Simulation summary

1. CdAl₂HfO₆ [P-6m2]: r²SCAN volume 12 Å³/atom
2. Pd12AuIn3 [P4/mmm]: PET-OMat-S (machine-learned potential) C44 61.04 GPa, ν_VRH 0.391, longitudinal sound speed in the polycrystalline material 4.043 km/s, S-wave velocity of the polycrystalline material 1.713 km/s, Θ_D (elastic) 227.5 K
3. C7H6As2 [P21]: r2SCAN+D3(BJ) volume 12 Å³/atom
4. C₅₂H₃₂N₆ [P-1]: rVV10 (remark: doubtful) unit cell dimension a 8.270 Å; vs experimental value: a = 8.654, b = 8.868, c = 14.316 Å (single crystal, 295 K, single-crystal X-ray diffraction, on the paper's own axes)